When BaSO4 (space group P6222) is calculated with HSE06, the strongest IR peak position in HSE06 is 1114 cm⁻¹, the IR intensity of the strongest mode (HSE06) is 1348 km/mol per formula unit, the summed intensity of all IR-active modes per unit volume with the HSE06 hybrid functional is 29.34 km/mol per Å³, the fraction of the total IR intensity in the strongest line (HSE06) is 39 % and the ω_max(Γ) in HSE06 without LO-TO splitting is 1161 cm⁻¹. In experiments on BaSO4 (Pnma), the highest zone-centre phonon is 1167 cm⁻¹ (Raman).